{"compound": "L12 NbZn3", "space_group": "Pm-3m, #221", "method": "SevenNet-l3i5 (machine-learned potential)", "average volume per atom [Å³/atom]": 15.4, "experimental value": "volume = 15.22 Å³/atom (diffraction)"}
{"compound": "Li8BaSrB4O12", "space_group": "Cmmm", "method": "MACE-MPA-0 (machine-learned potential)", "average volume per atom [Å³/atom]": 11.5}
{"compound": "cubic LiBiHfTiO6", "space_group": "F-43m, #216", "system": "at 6 gigapascals", "method": "PET-OMat-S (machine-learned potential)", "average volume per atom [Å³/atom]": 12.3}
{"compound": "tetragonal Hf3ZrN4", "space_group": "I4/mmm, #139", "system": "biaxially strained by +2.4% in the (110) plane", "method": "PET-OMat-S (machine-learned potential)", "average volume per atom [Å³/atom]": 12.1}
{"compound": "monoclinic NaLi3H8N4", "space_group": "C2, #5", "system": "at 3 gigapascals", "method": "r2SCAN meta-GGA", "average volume per atom [Å³/atom]": 7.9}
{"compound": "monoclinic Zn4Hg2SeSTe4", "space_group": "C2, #5", "method": "r2SCAN meta-GGA", "average volume per atom [Å³/atom]": 28.1}
{"compound": "tetragonal SnGeTe2", "space_group": "P4/mmm, #123", "system": "biaxially strained by +1% in the (001) plane", "method": "r2SCAN meta-GGA", "average volume per atom [Å³/atom]": 30.1}
{"compound": "rhombohedral Ta5W2C7", "space_group": "R-3m, #166", "system": "at 10 gigapascals", "method": "r2SCAN+D3(BJ)-ATM", "average volume per atom [Å³/atom]": 10.6}
{"compound": "trigonal HfMoCN", "space_group": "P3m1, #156", "method": "PET-OMAD-S (machine-learned potential)", "average volume per atom [Å³/atom]": 11.0}
{"compound": "orthorhombic AgNaSe", "space_group": "Pnma, #62", "method": "PET-OMat-S (machine-learned potential)", "average volume per atom [Å³/atom]": 22.0}
{"compound": "orthorhombic Sn2PbSi", "space_group": "Pmm2, #25", "method": "LAK", "average volume per atom [Å³/atom]": 34.8}
{"compound": "ZrTiO4", "space_group": "Cmmm", "system": "+1.5% uniaxial strain along [001]", "method": "rigid-ion Morse (force field)", "average volume per atom [Å³/atom]": 11.7}
{"compound": "monoclinic HfWMo2N4", "space_group": "P2/m, #10", "system": "at 4 gigapascals", "method": "PET-MAD-S 1.6 (machine-learned potential)", "average volume per atom [Å³/atom]": 10.3}
{"compound": "body-centered cubic Ir", "method": "DFT (PBE)", "average volume per atom [Å³/atom]": 15.1, "experimental value": "Ir (Fm-3m): volume = 14.15 Å³/atom (diffraction)"}
{"compound": "rock-salt CaSe", "method": "r2SCAN meta-GGA", "average volume per atom [Å³/atom]": 26.2}
{"compound": "monoclinic Rb4Si2GeCS2", "space_group": "Cm, #8", "method": "PET-OMAD-S (machine-learned potential)", "average volume per atom [Å³/atom]": 27.2}
{"compound": "VTaSe4", "space_group": "P-6m2", "system": "-3% biaxial strain in the (0001) plane", "method": "PBE+D3(BJ)", "average volume per atom [Å³/atom]": 19.4}
{"compound": "InGaAlN3", "space_group": "P21", "method": "DFT (PBEsol)", "average volume per atom [Å³/atom]": 12.2}
{"compound": "monoclinic Ta2N2PBr", "space_group": "Pc, #7", "method": "rev-vdW-DF2", "average volume per atom [Å³/atom]": 19.0}
{"compound": "hexagonal AuPdIn", "space_group": "P63/mmc, #194", "method": "MACE-MPA-0 (machine-learned potential)", "average volume per atom [Å³/atom]": 18.3}
{"compound": "tetragonal PbSnSe2", "space_group": "P4/mmm, #123", "method": "DFT (PBE)", "average volume per atom [Å³/atom]": 28.9}
{"compound": "Ge3Si11", "space_group": "Imm2", "method": "SevenNet-0 (machine-learned potential)", "average volume per atom [Å³/atom]": 21.0}
{"compound": "trigonal In4Se3S", "space_group": "P3m1, #156", "system": "biaxially strained by -1% in the (0001) plane", "method": "SevenNet-0+D3(BJ) (machine-learned potential)", "average volume per atom [Å³/atom]": 28.5}
{"compound": "tetragonal TaWCo6", "space_group": "P4/mmm, #123", "method": "EAM (force field)", "average volume per atom [Å³/atom]": 12.3}
{"compound": "monoclinic PtNi3Si4", "space_group": "Pm, #6", "system": "biaxially strained by -1% in the (001) plane", "method": "revPBE", "average volume per atom [Å³/atom]": 13.1}
{"compound": "orthorhombic BaAl2HfO6", "space_group": "Imm2, #44", "method": "MACE-MPA-0 (machine-learned potential)", "average volume per atom [Å³/atom]": 11.3}
{"compound": "cubic AlAs", "method": "DFT (PBEsol)", "average volume per atom [Å³/atom]": 23.0, "experimental value": "volume = 22.67 Å³/atom (diffraction)"}
{"compound": "tetragonal HfTaNbC3", "space_group": "I4mm, #107", "method": "SevenNet-l3i5 (machine-learned potential)", "average volume per atom [Å³/atom]": 11.8}
{"compound": "Hf3Ge2", "space_group": "P4/mbm", "method": "DFT (PBEsol)", "average volume per atom [Å³/atom]": 18.3}
{"compound": "tetragonal Pb2TiHfO6", "space_group": "P4/mmm, #123", "method": "DFT-LDA", "average volume per atom [Å³/atom]": 12.7}
{"compound": "Si-I", "method": "DFT (PBE)", "average volume per atom [Å³/atom]": 20.4, "experimental value": "volume = 20.02 Å³/atom (diffraction)"}
{"compound": "rhombohedral PbSnPSb", "space_group": "R3m, #160", "method": "LAK", "average volume per atom [Å³/atom]": 35.6}